Simulation summary

Al2PAs (R3m, rhombohedral), (0001) plane strained biaxially by +3% / PET-OMat-S (machine-learned potential) / volume: 23.2 Å³/atom
TiNi (P4/nmm) / optB86b-vdW / volume: 13.4 Å³/atom; vs observed: TiNi (P21/m): volume 13.70 Å³/atom (diffraction)
MnIr5In2B2 (P4/mbm, tetragonal) / GGA-PBE / volume: 13.9 Å³/atom
GeSi2Sb4 (P21/m, monoclinic) / GGA-PBEsol / volume: 31.4 Å³/atom
FePtB (Fmmm, orthorhombic) / GGA-PBE / volume: 11.1 Å³/atom
In3AlO6 (R3, rhombohedral), (11-20) plane strained biaxially by +1.5% / r²SCAN / volume: 11.8 Å³/atom
NbSiC2 (P3m1, trigonal), ordered, space group P3m1, 38% unlike pairs / PET-OMAD-S (machine-learned potential) / volume: 12.2 Å³/atom
Pb2SnTiO6 (Fm-3m, cubic), (001) plane strained biaxially by -1.5% / PET-MAD-S 1.6 (machine-learned potential) / volume: 12.6 Å³/atom
Ag2BiPS4 (C2/m) / PET-OMat-S+D3(BJ) (machine-learned potential) / volume: 19.2 Å³/atom
InAl3P2As2 (R3m, rhombohedral), (0001) plane strained biaxially by -0.75% / GFN1-xTB (tight binding) / volume: 22.4 Å³/atom
NiAgAl2 (R3m), +3% biaxial strain in the (0001) plane / EAM (force field) / volume: 16.0 Å³/atom
Pb3HfZr2Se9 (P3m1, trigonal) / r²SCAN / volume: 29.9 Å³/atom